{"compound": "La6AsPSe4", "space_group": "C2/m", "method": "PBEsol", "cell volume per atom [Å3/atom]": 27.4}
{"compound": "Ga3AlP2Sb2", "space_group": "R3m", "method": "HSE06", "cell volume per atom [Å3/atom]": 24.6}
{"compound": "Ge3STe2", "space_group": "Cm", "method": "r2SCAN", "cell volume per atom [Å3/atom]": 26.0}
{"compound": "CaAgO2", "space_group": "P4/mmm", "method": "LDA", "cell volume per atom [Å3/atom]": 12.6}
{"compound": "Ti6O", "space_group": "P-31m", "system": "uniaxially strained by +1.2% along [0001]", "method": "HSE06", "cell volume per atom [Å3/atom]": 15.1, "lab value": "unstrained Ti6O (P-31m): volume = 15.43 Å³/atom (diffraction)"}
{"compound": "Mg2NbIn", "space_group": "P4/mmm", "method": "r2SCAN+SOC", "cell volume per atom [Å3/atom]": 19.6}
{"compound": "Mo2Nb3N5", "space_group": "P-6m2", "method": "mBEEF", "cell volume per atom [Å3/atom]": 10.4}
{"compound": "NiCN2", "space_group": "R-3m", "system": "-3% isotropic strain within the (0001) plane", "method": "GAM", "cell volume per atom [Å3/atom]": 10.0, "lab value": "unstrained NiCN2 (P63/mmc): volume = 9.98 Å³/atom (293 K, diffraction)"}
{"compound": "CuZn2GaTe4", "space_group": "I-42m", "system": "+0.8% biaxial strain in the (100) plane", "method": "HSE06", "cell volume per atom [Å3/atom]": 28.5}
{"compound": "ZrRuFePb", "space_group": "F-43m", "method": "SevenNet-0 (machine-learned potential)", "cell volume per atom [Å3/atom]": 17.0}
{"compound": "LiLa2AuO2Se2", "space_group": "P-4m2", "system": "+1.6% biaxial strain in the (001) plane", "method": "r2SCAN+D3(BJ)-ATM", "cell volume per atom [Å3/atom]": 19.3}
{"compound": "La2Zn2GeSn", "space_group": "Amm2", "method": "PBEsol", "cell volume per atom [Å3/atom]": 23.9}